Computed values

Experiment gives GaBO3 (R-3c) a volume of 8.53 Å³/atom (100 K, diffraction).
Q: What does r2SCAN give for calcite-type GaBO3?
A: The atomic volume is 9 Å³ per atom.